Computed values

At the r2SCAN+D3(BJ) level, VS$_2$H in R3m (+2% uniaxial strain along [1-100]) shows a calculated energy gap of 0.93 eV.
According to r²SCAN, Fe5Co2Ni in R3m (+3.6% biaxial strain in the (0001) plane, other dimensions held) has a calculated energy gap of 0.00 eV.
At the r²SCAN level, Zr$_2$Mo$_2$CrC$_5$ in R3m (-1% uniaxial strain along [0001]) shows a calculated energy gap of 0.00 eV.
According to HSE06, La$_2$PdAs$_2$ in P6$_3$/mmc (at 1 GPa) has a calculated energy gap of 0.00 eV.
According to HSE06, ZrCrP in Pnma has a calculated energy gap of 0.00 eV.
According to HSE06@PBE, cubic double perovskite BYNO (+1.6% biaxial strain in the (001) plane) has a calculated energy gap of 4.77 eV. In the lab, unstrained Ba2YNbO6 (Fm-3m) shows a band gap of 3.8 eV (powder, diffuse reflectance).
At the r²SCAN level, wolframite-type MnMoO4 in P2/c (on the lattice of MgMoO4) shows a calculated energy gap of 0.41 eV.
At the HSEsol level, Co$_5$Ni in Cmmm (-0.8% uniaxial strain along [100]) shows a calculated energy gap of 0.00 eV.
At the HSE06 level, tetragonal barium molybdate shows a calculated energy gap of 5.71 eV. When BaMoO4 (I41/a) is measured, the optical gap is 4.47 eV (scheelite, powder, ball-milled 30 min at 850 rpm, crystallite size 27 nm, UV-Vis absorption).
According to HSE06, scandium nitride in P$\bar{6}$m2 has a calculated energy gap of 0.96 eV. Measurements on ScN (Fm-3m) find a band gap of 0.9 eV.
According to HSE06, Zr4FeAl2O in P-3m1 has a calculated energy gap of 0.00 eV.
According to LMBJ, MgY$_2$Se$_4$ in Ama2 has a calculated energy gap of 2.91 eV.